We ran MACE-MPA-0 (machine-learned potential) on monoclinic ScInN2 in Cm and found that its G_Hill is 40.90 GPa and its Young's modulus (Voigt–Reuss–Hill average) is 109.3 GPa.

We ran LDA on trigonal VSnS3Se in P3m1 and found that its net magnetization is 0.17 μB per atom.

We ran TPSS on monoclinic Hf5NbC6 in C2/m and found that its average DOS within approximately ±0.4 eV of the Fermi level is 0.183 states/eV per atom.

When defect chalcopyrite CdGa2Se4 in I-4 is calculated with WC, the heat of formation is -0.59 eV per atom.

When orthorhombic GdGa in Cmcm (ε_biax = +1% in the (001) plane) is calculated with PET-OMat-S (machine-learned potential), the energy relative to the unstrained structure is 1.472 meV/atom and the direction-averaged in-plane stress σ_ip (positive for tension) is 0.929 GPa.

We ran vdW-DF-cx on SbB3N4 in Pm (on the lattice of AlB3N4) and found that its theoretical VBM–CBM gap is 0.00 eV.

As measured, HfO2 (P21/c) has a highest zone-centre phonon of 773 cm⁻¹ (Raman scattering). When tetragonal HfO2 in P42/nmc is calculated with revPBE (remark: without LO-TO splitting), the highest optical phonon frequency at Γ is 638 cm-1.

We ran PBEsol on monoclinic Sn3SiO8 in P2/m and found that its theoretical minimum direct energy gap is 1.351 eV.

When rhombohedral Ga3AlO6 in R3 ((0001) biaxial strain, ε_∥ = +2%, ε_⊥ = 0) is calculated with PBE, the effective mass of electrons is 0.24 m_0.

When Bi2WO6 (Pca21) is measured, the volume is 13.55 Å³/atom (diffraction). We ran MACE-MPA-0 (machine-learned potential) on Bi2WO6 in Cmce and found that its volume per atom is 14.2 Å3/atom.

We ran r2SCAN on tetragonal Nb3WCo12 in P4/mmm and found that its average DOS within approximately ±0.4 eV of the Fermi level is 0.821 states/eV per atom.

When monoclinic Sn3Ge2SiN8 in Pm (+1.5% strain applied along the [100] axis) is calculated with RPBE, the theoretical minimum direct energy gap is 0.932 eV.